Computed values

Calculations on HoMnO3 (P63cm) with r2SCAN (remark: 4f moments left out) yield a local spin moment on Mn of 3.17 Bohr magnetons. Measurements on it find an ordered moment of 3.5 μB (hexagonal YMnO3 type, for Mn, neutron diffraction).

Calculations on CsCuZrS3 (Cmcm) with optB88-vdW yield a calculated E_g (direct) of 0.68 eV. When CsCuZrS3 (Cmcm) is measured, the band gap is 1.42 eV (diffuse reflectance).

Calculations on K3Cr2P3S12 (P21/c) with PBEsol yield a local spin moment on Cr of 2.55 Bohr magnetons.

With rVV10, we obtain for skutterudite PrRu4P12 an a-axis length of 8.189 Å. When PrRu4P12 (Im-3) is measured, a = 8.052 Å (filled skutterudite).